Calculated properties

Task: estimate the DFT (r2SCAN) result for HfZrN₂ (Pmma, No. 51) (under biaxial strain of -2.4% in the (010) plane).
Answer: a-axis lattice constant 5.321 Å, b-axis lattice constant 3.204 Å, c 5.342 Å, density 10.86 g/cm3, mean NN distance 2.221 Å and shortest Zr–neighbor distance in the first coordination shell 2.223 Å

Task: estimate the MACE-MPA-0 (machine-learned potential) result for Al₄PAsSb₂ (I4̄, No. 82).
Answer: B_0 66 GPa

Q: What does EAM (force field) give for Au (uniaxial [001] strain of +1.6%, laterally clamped)?
A: The strain-induced change in total energy is 2.813 meV per atom and the uniaxial stress σ (positive in tension) is 3.394 GPa.

Task: estimate the GW (G0W0@PBE) result for CsAgF₂ (P4/mmm, No. 123).
Answer: calculated band gap 3.49 eV

Task: estimate the DFT (PBE) result for SnGeO₄ (P2/c, No. 13) (under biaxial strain of +2% in the (001) plane).
Answer: strain-induced change in total energy 8.206 meV per atom and direction-averaged in-plane stress σ_ip (positive for tension) 6.054 GPa

Task: estimate the DFT (PBE) result for monoclinic NaOH (P2₁/m, No. 11) (uniaxial [001] strain of +1.6%, laterally clamped).
Answer: mean NN distance 1.427 Å, shortest O–neighbor distance in the first coordination shell 0.973 Å and longest center-to-vertex distance in the O coordination polyhedron 0.973 Å

Task: estimate the DFT (PBE) result for NaBiSTe (Pmm2, No. 25).
Answer: electronic DOS in a window of about ±0.4 eV centered on the Fermi energy 0.203 states/eV per atom

Q: What does DFT (PBE) give for Hf₃ZrC₄ (P4/mmm, No. 123) (in the unit cell of Hf₃TiC₄)?
A: The electronic DOS in a window of about ±0.2 eV centered on the Fermi energy is 0.138 states/eV per atom.

Task: estimate the DFT (PBEsol) result for Hf₂S₂SeTe (Pm, No. 6) (-1% [010] uniaxial strain) (remark: doubtful: the average over energy may be far from the value at the Fermi level itself, and can even change the other way).
Answer: electronic DOS in a window of about ±0.4 eV centered on the Fermi energy 0.341 states/eV per atom

Task: estimate the vdW-DF-cx result for In3P2Sb (C2221).
Answer: volume 29.0 Å^3/atom

Task: estimate the DFT (LDA) result for Al₂SbPO₈ (P222, No. 16) (remark: doubtful).
Answer: directionally averaged hole effective mass (harmonic mean) 7.779 m0

Q: What does DFT (PBE) give for ZnGeO₃ (C2/c, No. 15)?
A: The m_e* is 0.29 m0.

Q: What does DFT (PBEsol) give for CsK (Pm3̄m, No. 221) (under biaxial strain of -1% in the (001) plane) (remark: doubtful: the differences between the cells may be largely numerical noise or rounding; without LO-TO splitting)?
A: The ω_max(Γ) is 59 cm⁻¹.

Task: estimate the DFT (PBE) result for Zn₃STe₂ (I4̄m2, No. 119).
Answer: formation enthalpy -0.53 eV/atom

Q: What does DFT (PBE) give for WTiV₂O₈ (P2/m, No. 10)?
A: The electronic DOS in a window of about ±0.4 eV centered on the Fermi energy is 0.465 states/eV per atom, the spin polarisation in the vicinity of the Fermi level is 78.42 % and the maximum local spin moment is 1.391 μB.

Q: What does DFT (PBE) give for hexagonal close-packed Y (under biaxial strain of -1.2% in the (0001) plane)?
A: The volume is 32.4 Å^3/atom.
As measured, unstrained Y (P63/mmc) has a volume of 33.18 Å³/atom (diffraction).

Q: What does DFT (PBEsol) give for In₃AlN₄ (P3m1, No. 156) (in the unit cell of Ga₃AlN₄) (remark: without LO-TO splitting)?
A: The ω_max(Γ) is 981 cm⁻¹.

Task: estimate the B3LYP result for Al3As2Sb (I-4m2) (-2% biaxial strain in the (001) plane).
Answer: calculated minimum direct band gap 2.494 eV

Q: What does PET-MAD-S 1.6 (machine-learned potential) give for CdZnSe₂ (R3m, No. 160)?
A: The B_0 is 53 GPa.

Q: What does vdW-DF-cx give for cubic perovskite KNiF3 (Pm-3m) (+3% biaxial strain in the (001) plane)?
A: The magnetization M is 0.00 μB/atom.

Q: What does PET-OMat-S (machine-learned potential) give for Pt₅B₄ (P6₃/mmc, No. 194)?
A: The elastic constant C44 is 55.24 GPa.

Task: estimate the LDA (VWN) result for Y2ScInN4 (R3m).
Answer: m_e* 0.37 m0

Task: estimate the DFT (PBEsol) result for Sc₂AlInN₄ (Imma, No. 74) (at p = 9 GPa).
Answer: longest center-to-vertex distance in the N coordination polyhedron 2.285 Å and (V − V_0)/V_0 -3.823 %

Q: What does rev-vdW-DF2 give for B1 GeC?
A: The electronic DOS in a window of about ±0.2 eV centered on the Fermi energy is 0.439 states/eV per atom, the average Fermi velocity is 7.037 10⁵ m/s and the ΔE relative to P63/mmc is 322.6 meV per atom.

Task: estimate the DFT (PBE) result for Sc₂InGaS₆ (P3̄m1, No. 164).
Answer: volume 22.8 Å^3/atom

Task: estimate the rev-vdW-DF2 result for SnGe₄STe₄ (R3m, No. 160) (under biaxial strain of -0.75% in the (112̄0) plane).
Answer: a-axis lattice constant 4.172 Å, c 52.98 Å, density 5.904 g/cm3, mean NN distance 2.821 Å, shortest S–neighbor distance in the first coordination shell 2.741 Å and longest center-to-vertex distance in the S coordination polyhedron 3.034 Å

Task: estimate the DFT (PBEsol) result for RuNiSi2 (P21).
Answer: a-axis lattice constant 4.560 Å, b-axis lattice constant 4.602 Å, c 4.560 Å, density 7.494 g/cm3, mean NN distance 2.367 Å and lattice angle β of the conventional cell 90.03 degrees

Task: estimate the optB88-vdW result for In₂TeSe (Cm, No. 8).
Answer: formation enthalpy -0.43 eV/atom

Task: estimate the DFT (r2SCAN) result for Mo₂GaC MAX phase (P6₃/mmc, No. 194) (under biaxial strain of -1.2% in the (112̄0) plane).
Answer: volume 13.1 Å^3/atom

Task: estimate the DFT (PBE) result for γ-TiCu (P4/nmm) (+1.6% uniaxial strain along [100]).
Answer: volume 14.5 Å^3/atom
Experiment gives unstrained TiCu (P4/nmm) a volume of 14.22 Å³/atom (diffraction).

Task: estimate the DFT (r2SCAN) result for GaAl₂PAs₂ (I4̄m2, No. 119) (at p = 2 GPa).
Answer: calculated minimum direct band gap 1.859 eV

Q: What does DFT (PBEsol) give for Pb₂SnTiO₆ (Pmm2, No. 25)?
A: The volume is 13.1 Å^3/atom.